Calculated properties

DFT-HSE06 run on In2B2PAs3 in No. 8, (010) facet, 9.3 Å film finished: VBM depth below vacuum = 4.64 eV
r2SCAN+D3(BJ)-ATM+SOC run on Mg2AuAg in No. 225, (110) facet, 13.9 Å film finished: work function = 4.12 eV
DFT-r2SCAN run on CoC4N2H4Cl2, As-for-C substitution in a sheet, 1 in 8 finished: unit-cell parameter a = 3.521 Å, lattice parameter b = 6.827 Å, geometric thickness (center to center of the outermost atoms) = 4.226 Å, mean shortest interatomic distance from the doping site = 1.553 Å, relative change in area per atom = -3.050 %
PBEsol+DMFT run on W4MoO12 in No. 139 finished: largest persistent d-electron local moment in the paramagnet = 1.416 μ_B, instantaneous d-shell moment (maximum over sites) = 1.881 μ_B
DFT-r2SCAN run on Cu2Al5 in No. 166, neutral Al on the Cu site, 49-atom cell, Al-rich (remark: doubtful) finished: formation enthalpy = 0.08 eV
B1WC run on CsLaCdTe3 in Cmcm, S substituting for Te (4-fold site), 1 in 18 finished: theoretical largest eigenvalue gap in the neighborhood of the Fermi level = 2.523 eV, theoretical occupied-unoccupied gap = 2.523 eV
HISS run on Nb2CN in No. 156, W-for-Nb substitution (site 3 of 4), 25% W finished: near-Fermi-level density of states (DOS, window half-width ≈ 0.4 eV) = 0.285 states/eV per atom
r2SCAN+D3(BJ) run on Hf3S5Te in P31m, neutral S vacancy (site 1 of 2), 27-atom cell, from the pure elements finished: formation enthalpy = 4.53 eV
AM05 run on Sn4As3S in No. 65, neutral B in an interstitial position, 32-atom cell finished: near-Fermi-level density of states (DOS, window half-width ≈ 0.4 eV) = 0.384 states/eV per atom
DFT-HSE06 run on NbW2Mo2S10, neutral S monovacancy (next to 2 Mo and 1 W) in a sheet, 30-atom cell finished: theoretical largest eigenvalue gap in the neighborhood of the Fermi level = 0.917 eV, theoretical occupied-unoccupied gap = 0.106 eV
r2SCAN+SOC run on Ag8As in No. 139, (100) facet, 13.0 Å film finished: work function = 4.10 eV
DFT-r2SCAN run on Mg2SiO4 in I-42d, neutral Si interstitial, 56-atom cell, from the pure elements finished: formation enthalpy = 6.10 eV
DFT-r2SCAN run on galena (PbS) in Fm-3m, As substituting for Pb, 1 in 16 finished: unit-cell parameter a = 5.979 Å, average distance from the dopant site to its 6 nearest neighbors = 2.902 Å, change in average atomic volume = 0.143 %
DFT-HSE06 run on Ta3GaC in No. 63, Mo-for-Ta substitution (15-fold site), 1 in 18 finished: near-Fermi-level density of states (DOS, window half-width ≈ 0.4 eV) = 0.299 states/eV per atom
DFT-r2SCAN run on Y5Sc3As2P6 in No. 166 finished: formation energy per atom = -1.78 eV atom⁻¹
rev-vdW-DF2 run on InSbSeTe2 in No. 166 finished: formation energy per atom = -0.25 eV atom⁻¹
EV93 run on CsKCdSn in No. 38, neutral K monovacancy, 32-atom cell finished: total spin magnetic moment of the cell = 0.997 μ_B, largest local magnetic moment (spin contribution) = 0.096 μ_B
v2-sregTM run on Mo2Al in No. 164, (10-11) facet, 6.6 Å film finished: near-Fermi-level density of states (DOS, window half-width ≈ 0.2 eV) = 0.613 states/eV per atom
DFT-r2SCAN run on trirutile nickel tantalate finished: largest local magnetic moment (spin contribution) = 1.669 μ_B; vs experiment: ordered moment 1.93 μB (for Ni, at 2 K, by neutron diffraction, on a powder)
rVV10 run on ordered MoS0.5Te0.75Se0.75 in No. 6 finished: V/N = 22.5 Å³ per atom
PBEsol+DMFT run on chromium phosphorus tetrasulfide in No. 12, Ge-for-P substitution, 1 in 6 finished: largest persistent d-electron local moment in the paramagnet = 3.093 μ_B, instantaneous d-shell moment (maximum over sites) = 3.301 μ_B
DFT-PBEsol run on Hf2AlN in R-3m, (11-20) surface, 7.9 Å film finished: theoretical band gap = 0.00 eV
HISS run on Ba2La4As3N2 in I4/mmm, (101) surface, 9.5 Å film finished: near-Fermi-level density of states (DOS, window half-width ≈ 0.2 eV) = 0.454 states/eV per atom
DFT-HSE06 run on ramsdellite-type titanium(IV) oxide, Se-for-O substitution (site 1 of 2), 1 in 16 (remark: doubtful: it includes the strain energy of another functional's geometry) finished: substitutional energy = 4.80 eV